GaZn (space group P-6m2), on the lattice of CdZn | PET-OMAD-S (machine-learned potential) (remark: doubtful: it relaxed to a cell whose proportions differ from the given one's by over 8%; without LO-TO splitting) | highest zone-center phonon 150 cm⁻¹
gamma-Si3N4 | GFN1-xTB (tight binding) | energy relative to the P63/m structure 68.28 meV/atom
trigonal InAlSbAs (space group P3m1, no. 156) | PBE0 | theoretical band gap 0.84 eV
hexagonal MoReS2Se2 (space group P-6m2, no. 187), biaxially strained by +2.4% in the (0001) plane | DFT (PBE) | density of states within about 0.2 eV of the Fermi level 0.527 states/eV per atom
orthorhombic SiC (space group Pmma, no. 51) | DFT (PBEsol) (remark: without LO-TO splitting) | highest zone-center phonon 1017 cm⁻¹; vs experiment: SiC (3-layer polytype, F-43m): highest zone-centre phonon 795 cm⁻¹ (Raman)
ZrTe2I2, nanosheet, lattice parameters set to ThTe2I2 values | DFT (r2SCAN) (remark: without LO-TO splitting) | highest zone-center phonon 228 cm⁻¹
tetragonal MnFeNi6 (space group P4/mmm, no. 123) | WC | density of states within about 0.2 eV of the Fermi level 0.754 states/eV per atom | spin polarisation near the Fermi level -35.62 % | largest spin moment on one atom 3.290 μB
tetragonal Pb2SnTiO6 (space group P4mm, no. 99), biaxially strained by -4.5% in the (001) plane | PET-OMat-S (machine-learned potential) | volume 14.8 Å³ per atom